First-principles data

* Sc2HfN (Immm), +1.2% biaxial strain in the (001) plane: r2SCAN lowest zone-center optical phonon frequency (negative if imaginary) 153.7 cm^-1
* CBrN (Pmmn), at 4 GPa: PET-OMat-S+D3(BJ) (machine-learned potential) (remark: without LO-TO splitting) maximum zone-center phonon frequency (no LO-TO splitting) 2235 cm^-1; vs measured: CBrN (Pmmn) at ambient pressure: highest zone-centre phonon 2190 cm⁻¹ (polycrystal, 78 K, Raman)
* B<sub>5</sub>PAsSb<sub>3</sub> (R3m), +1.5% biaxial strain in the (10-10) plane, other dimensions held: HSE06 average distance from each atom to its closest neighbor 2.121 Å, shortest B nearest-neighbour distance 1.958 Å, distance from boron to the furthest atom in its first coordination sphere 2.310 Å
* potassium thallium chloride (K<sub>2</sub>TlCl<sub>3</sub>) (Immm), +1.5% biaxial strain in the (100) plane, other dimensions held: r2SCAN strain-induced change in total energy 1.988 meV/atom, average of the two in-plane principal stresses (tension taken as positive) 0.642 GPa
* rubidium sodium calcium fluoride (Rb<sub>2</sub>NaCaF<sub>6</sub>) (Fm-3m), at 9 GPa: r2SCAN volume per atom 14.8 Å³/atom
* Tl<sub>3</sub>SCl (C2/m): rVV10 isotropic aggregate V<sub>S</sub> 0.931 km/s, θ<sub>D</sub> from the mean sound velocity 99.29 K
* Rb2Li2SiO4 (C2/m): PBEsol (remark: without LO-TO splitting) maximum zone-center phonon frequency (no LO-TO splitting) 770 cm^-1
* tantalum vanadium carbide (TaVC) (P31m): SevenNet-0 (machine-learned potential) volume per atom 12.7 Å³/atom